Calculated properties

When Au2ZnSiTe4 (space group I-4) is calculated with hybrid DFT (HSE06), the mean atomic volume is 29.2 A^3/atom.
When InGa$_4$PAs$_4$ (space group R3m, no. 160) is calculated with GFN1-xTB (tight binding) (remark: without LO-TO splitting), the ω$_{max}$(Γ) is 325 cm^-1.
We ran r2SCAN+D3(BJ)-ATM on K$_3$TlF$_4$ (space group Pm$\bar{3}$m, no. 221) and found that its mean atomic volume is 19.4 A^3/atom.
When MoW2N6 (space group C222) (at 0.5 GPa) is calculated with DFT (r2SCAN), the calculated direct band gap is 1.133 eV.
When ordered Zr$_{0.5}$Ti$_{0.5}$Si (space group Pmc2$_1$, no. 26) is calculated with SevenNet-l3i5 (machine-learned potential) (remark: without LO-TO splitting), the ω$_{max}$(Γ) is 417 cm^-1.
When CuAu-I ordered In$_{0.5}$Ga$_{0.5}$As (space group P$\bar{4}$m2, no. 115) (+3% uniaxial strain along [001], other dimensions held) is calculated with PET-OMat-S+D3(BJ) (machine-learned potential) (remark: without LO-TO splitting), the ω$_{max}$(Γ) is 232 cm^-1.
When LiScSn2O6 (space group R3) (+1.2% uniaxial strain along [0001]) is calculated with N12, the calculated direct band gap is 2.886 eV.
When Al$_4$CO$_4$ (space group I$\bar{4}$, no. 82) is calculated with GW (G0W0@HSE06), the calculated direct band gap is 6.250 eV.
We ran HSE12s+SOC on HfZrSnTe₆ (space group P3m1, #156) and found that its average DOS within approximately ±0.2 eV of the Fermi level is 0.151 states/eV per atom.
When CdAg5 (space group F-43m) is calculated with hybrid DFT (HSE06), the average DOS within approximately ±0.2 eV of the Fermi level is 0.316 states/eV per atom.
We ran r2SCAN+rVV10 on Co$_3$Al$_2$Ge (space group Cmmm, no. 65) (on the lattice of Co3Ga2Ge) and found that its magnetic moment per atom is 0.28 μ_B/atom.
When Ga$_2$Al$_2$PSb$_3$ (space group Fmm2, no. 42) is calculated with DFT (PBEsol), the enthalpy of formation is -0.18 eV per atom.
When BaAg$_2$SiS$_2$Te$_2$ (space group C2, no. 5) (+1.6% biaxial strain in the (001) plane) is calculated with hybrid DFT (HSE06), the calculated electronic band gap is 1.75 eV.
We ran hybrid DFT (HSE06) on LaPt2Mg2 (space group P4/mmm) and found that its calculated electronic band gap is 0.00 eV.
When RaSrSTe (space group R3m, no. 160) is calculated with optPBE-vdW, the enthalpy of formation is -1.99 eV per atom.
We ran PET-OMat-S (machine-learned potential) on LiHSe (space group Cc, no. 9) (+1.6% uniaxial strain along [001], other dimensions held) (remark: doubtful: a control may not isolate what it is meant to, or may not be quite as described) and found that its lowest ω$_{opt}$(Γ) (< 0 if imaginary) is 76.34 cm^-1.
When Al$_3$PAsSb (space group Cm, no. 8) (+4.5% shear strain between [010] and [001]) is calculated with DFT (r2SCAN), the calculated electronic band gap is 0.87 eV.
We ran DFT (LDA) on MgCd$_2$WO$_6$ (space group R3, no. 146) and found that its m$_e$* is 0.79 mₑ.
When CdSiF$_6$ (space group R$\bar{3}$, no. 148) is calculated with DFT (PBEsol), the enthalpy of formation is -2.82 eV per atom.
We ran SevenNet-l3i5 (machine-learned potential) on Ni3InSn2 (space group P6/mmm) and found that its mean atomic volume is 17.6 A^3/atom.
We ran r2SCAN+D3(BJ) on NiO$_2$ (space group P6$_3$mc, no. 186) (+0.75% biaxial strain in the (0001) plane) and found that its strain energy is 1.548 meV atom⁻¹ and its mean in-plane stress σ$_∥$ (positive = tensile) is 3.379 GPa.
When Sr$_3$La$_4$O$_9$ (space group R32, no. 155) (on the lattice of Ba3La4O9) is calculated with DFT (r2SCAN), the lowest ω$_{opt}$(Γ) (< 0 if imaginary) is -52.48 cm^-1, the mean electronic dielectric constant ε$_∞$ is 3.758, the mean long-wavelength refractive index is 1.938 and the birefringence n$_∥$ − n$_⊥$ relative to the optic axis is -0.014.
We ran HISS on In$_3$GaAsPSb$_2$ (space group Cm, no. 8) and found that its mean atomic volume is 28.7 A^3/atom.
When D03 Mn$_3$Ga is calculated with DFT (r2SCAN) (remark: not the ground state; doubtful), the mass per unit volume is 7.422 g/cc, the average distance from each atom to its closest neighbor is 2.573 Å, the lattice parameter a is 5.943 Å and the avg. NN distance at the Mn site (8 neighbors) is 2.573 Å. In experiments on Mn3Ga (D0_3, Fm-3m), a = 5.91 Å (cubic, out-of-plane parameter, film on V (001)). In experiments on Mn3Ga (tetragonal, I4/mmm), the density is 7184 kg/m³ (300 K, from X-ray cell).
When TiFeNiSi$_2$ (space group I$\bar{4}$m2, no. 119) is calculated with DFT (r2SCAN), the mass per unit volume is 5.693 g/cc, the average distance from each atom to its closest neighbor is 2.336 Å, the lattice parameter a is 3.637 Å, the lattice parameter c is 9.637 Å and the avg. NN distance at the Ti site (16 neighbors) is 2.916 Å.
We ran HSE12 on Cu3Au-type TiIr$_3$ (at 2 GPa) and found that its mean atomic volume is 14.0 A^3/atom. Experiment gives TiIr3 (Pm-3m) at ambient pressure a volume of 14.36 Å³/atom (diffraction).
When Be$_2$CdZn$_2$S$_5$ (space group R3m, no. 160) (at 4 GPa) is calculated with DFT (PBEsol), the total (electronic + ionic) dielectric constant is 8.5.
When Co2NiAl3 (space group C2/m) is calculated with PET-OMat-S (machine-learned potential), the mean atomic volume is 12.2 A^3/atom.
When BTeF (space group R3m, no. 160) is calculated with r2SCAN+rVV10, the m$_e$* is 0.34 mₑ.
When Cu$_5$AgSi (space group P4/mmm, no. 123) is calculated with optB88-vdW, the average DOS within approximately ±0.2 eV of the Fermi level is 0.345 states/eV per atom.
We ran DFT (PBEsol) on La$_2$MnFeO$_6$ (space group R$\bar{3}$, no. 148) and found that its mean atomic volume is 11.4 A^3/atom.
When MgPd$_2$Al (space group Fm$\bar{3}$m, no. 225) is calculated with DFT (PBEsol), the enthalpy of formation is -0.82 eV per atom.